At the PET-OMAD-S (machine-learned potential) level, HgTe (space group P3_221, No. 154) ((11-20) in-plane biaxial strain of +1%) shows a volume of 30.2 Å3/atom. Experiment gives unstrained HgTe (F-43m) a volume of 33.85 Å³/atom (diffraction).

According to r2SCAN meta-GGA, Zr3CN2 (space group P-3m1, No. 164) has a volume of 12.4 Å3/atom.

According to optB88-vdW, Cu4Si (space group I4/m, No. 87) (uniaxial strain ε = +2.25% along [001]) has a volume of 12.2 Å3/atom.

According to PET-OMAD-S+D3(BJ) (machine-learned potential), ordered In0.4Ga0.4Al0.2N (space group Imm2, No. 44) has a volume of 12.5 Å3/atom.

According to DFT (PBEsol), KLiO (space group I4/mmm, No. 139) has a volume of 19.4 Å3/atom.

At the HSE06 hybrid DFT level, Co2FeSn (space group P4/mmm, No. 123) shows a volume of 13.6 Å3/atom.

According to DFT (PBEsol), Pt5Au (space group P4/mmm, No. 123) (pressurized to 5 GPa) has a volume of 15.1 Å3/atom.

According to DFT (PBEsol), Sc4Au4SnGe3 (space group P-43m) has a volume of 20.4 Å3/atom.

According to DFT (PBEsol), Sn3Si2 (space group Imm2) (-1% uniaxial strain along [010]) has a volume of 28.2 Å3/atom.

At the DFT (PBEsol) level, ordered In0.5Ga0.5P0.5Sb0.5 (space group P3m1, No. 156) ((0001) in-plane biaxial strain of -1%) shows a volume of 26.6 Å3/atom.

According to HSE06 hybrid DFT, CuPdAs (space group F-43m) has a volume of 16.2 Å3/atom.

According to DFT-LDA, LT-TiPtGe has a volume of 17.0 Å3/atom.